Computed values

HISS run on Cd3ZnS4 [R3m], (11-20) surface, 4.0 Å film finished: electron affinity = 3.36 eV
HISS run on AgBSe2, Ga substitutional on B in a sheet, 1 out of 8 (remark: doubtful) finished: electron affinity = 3.53 eV
PBEsol+D3(BJ) run on rhombohedral KO3I [R3m], (11-20) surface, 9.2 Å film finished: electron affinity = 3.05 eV
r2SCAN+D3(BJ)-ATM run on MgPdF6 [R-3], (10-10) surface, slab thickness = 4.3 Å finished: electron affinity = 8.08 eV
r²SCAN run on MgS2 [Pa-3], (001) surface, slab thickness = 15.2 Å finished: electron affinity = 3.06 eV
r2SCAN+D3(BJ) run on Hf2Zr3Se10 [C2/m], sheet, 1 layer finished: electron affinity = 5.08 eV
HISS run on Cs2TeCl4Br2 [I4/mmm], (100) surface, slab thickness = 11.3 Å finished: electron affinity = 3.52 eV
HSEsol+SOC run on KGeTe3 [P-1], (001) surface, slab thickness = 6.5 Å finished: electron affinity = 3.32 eV
PBEsol run on Cd3ZnS3Te [Cm], (010) surface, slab thickness = 10.3 Å finished: electron affinity = 4.11 eV
HSE12s run on cubic indium monophosphide [F-43m], (110) surface, slab thickness = 14.5 Å finished: electron affinity = 3.89 eV; vs lab value: electron affinity = 4.4 eV ((110) face, derived from the photoelectric threshold)
r²SCAN run on SrCuTaS4 [P21/m], (100) surface, 11.1 Å film finished: electron affinity = 5.14 eV
HSE06 run on barium zirconium oxide [R-3c], (11-20) surface, slab thickness = 5.9 Å finished: electron affinity = 0.95 eV